formula; symmetry; case; theory; theoretical bandgap energy [eV]; lab value
Hg3 S4 Tl2; #15; cell and ions relaxed in r2SCAN+rVV10; HSE06; 2.3; optical gap = 2.05 eV (at an unstated temperature)
B2 CsCl; -; cell and ions relaxed in r2SCAN+rVV10; r²SCAN0; 7.7; band gap = 8.0 eV